Computed values

crystal & symmetry & case & functional & computed band gap E$_g$ [eV] & measured \\
\hline
wurtzite indium phosphide & - & - & LDA & 0.57 & InP (P63mc): band gap 1.42 eV (nanostructure, 300 K, photoluminescence) \\
ordered Si$_{3.5}$Ge$_{0.5}$C$_3$ & Cm & - & r²SCAN & 0.00 & - \\
AuCuSnBi & P2/m & +0.8% [010] uniaxial strain & PBE & 0.00 & - \\
MnCrTi$_2$ & Fm-3m & - & PBE & 0.00 & - \\